DFT results

HfRhCuSi<sub>2</sub> (space group I-4m2)
functional: PBEsol
incompressibility: 186 GPa

Y<sub>2</sub>Ga<sub>2</sub>Al<sub>3</sub>As<sub>7</sub> (space group R3m)
functional: r2SCAN+D3(BJ)
atomic volume: 25.3 Å³ per atom

ZrN (space group P-62m), +2.4% biaxial strain in the (0001) plane, other dimensions held
functional: r2SCAN
calculated VBM–CBM gap: 0.00 eV
experimental value: unstrained ZrN (phase not stated): band gap = 0 eV (metallic, no gap)

TiMoSSe<sub>3</sub> (space group P3m1), (0001)-plane biaxial strain: +1.6%
functional: r2SCAN+D3(BJ)
a: 3.405 Å
unit-cell edge length c: 12.56 Å
ρ: 5.438 g/cm³
mean nearest-neighbour distance: 2.511 Å
minimum first-shell coordination distance d<sub>min</sub> of Se: 2.547 Å
d<sub>max</sub> from Se to its first coordination shell: 2.577 Å

B20 RuGe (space group P2<sub>1</sub>3)
functional: HSE06
calculated smallest direct gap: 0.714 eV
experimental value: band gap = 0.15 eV (B20 cubic, ceramic, electrical resistivity)

V<sub>2</sub>Tl (space group I4/mmm)
functional: PBEsol
c<sub>13</sub>: 95.06 GPa
c<sub>33</sub>: 208.4 GPa
c<sub>44</sub>: 101.8 GPa
ν<sub>H</sub>: 0.254
polycrystalline longitudinal elastic wave velocity v<sub>l</sub>: 4.932 km s⁻¹
polycrystalline transverse sound velocity: 2.833 km s⁻¹

HfNb<sub>2</sub>WN<sub>4</sub> (space group Pmm2)
functional: PBEsol
atomic volume: 10.5 Å³ per atom

LiGaSeS (space group I2<sub>1</sub>2<sub>1</sub>2<sub>1</sub>)
functional: SevenNet-0 (machine-learned potential)
atomic volume: 22.3 Å³ per atom